- perovskite strontium germanate: r2SCAN elastic modulus C66 159 GPa
- tetragonal AgTi2 (No. 139): PET-MAD (a learned potential that was trained on r²SCAN), at its own relaxed structure and not DFT's formation energy -0.05 eV per atom [experiment: formation enthalpy -6.901 kJ/mol (powder, direct synthesis calorimetry)]